Fe5Pt3Ni2 [P4/mmm] (+1.5% uniaxial strain parallel to [100]) was studied in PBE, where its DOS within ~0.2 eV of EF equals 0.712 states/eV per atom, its spin polarization near the Fermi level equals -53.53 % and its largest single-site spin moment (m_max) equals 2.924 μB.
CoNiGe2Si2 [R-3m] (shear strain of +1.12% between the [1-100] and [0001] directions) was studied in PBEsol, where its DOS within ~0.2 eV of EF equals 0.206 states/eV per atom, its strain energy per atom equals 0.276 meV/atom and its τ_shear equals 0.594 GPa.
Within LDA, orthorhombic Cu2GeSe3 [Imm2] (+1% biaxial strain in the (001) plane) is found to have a DOS within ~0.2 eV of EF of 0.173 states/eV per atom, a strain energy per atom of 0.896 meV/atom and an average in-plane normal stress (+ tensile, − compressive) of 0.662 GPa.
CaF2-type NiSi2 (+3.6% uniaxial deformation along [001], cell otherwise fixed) was studied in PBE, where its DOS within ~0.2 eV of EF equals 0.314 states/eV per atom, its mean Fermi velocity ⟨vF⟩ equals 6.848 10⁵ m/s, its strain energy per atom equals 9.239 meV/atom and its σ (uniaxial, tension positive) equals 5.818 GPa.
CoPdNi2 [R3m] was studied in PBEsol, where its DOS within ~0.2 eV of EF equals 1.344 states/eV per atom, its mean Fermi velocity ⟨vF⟩ equals 2.751 10⁵ m/s, its spin polarization near the Fermi level equals -72.55 % and its largest single-site spin moment (m_max) equals 1.876 μB.
Within r²SCAN, Ru2FeSn [Fm-3m] is found to have a DOS within ~0.2 eV of EF of 0.462 states/eV per atom, a mean Fermi velocity ⟨vF⟩ of 4.561 10⁵ m/s, a spin polarization near the Fermi level of 19.44 % and a largest single-site spin moment (m_max) of 3.351 μB. When Ru2FeSn (Fm-3m) is measured, the ordered moment is 3.16 μB (for Fe, 15 K, neutron powder diffraction).
Within WC, Ag [Fm-3m] is found to have a DOS within ~0.2 eV of EF of 0.263 states/eV per atom and a mean Fermi velocity ⟨vF⟩ of 14.19 10⁵ m/s.
KLaMoO4 [I4mm] was studied in PBEsol, where its DOS within ~0.2 eV of EF equals 0.342 states/eV per atom, its spin polarization near the Fermi level equals 26.07 % and its largest single-site spin moment (m_max) equals 0.650 μB.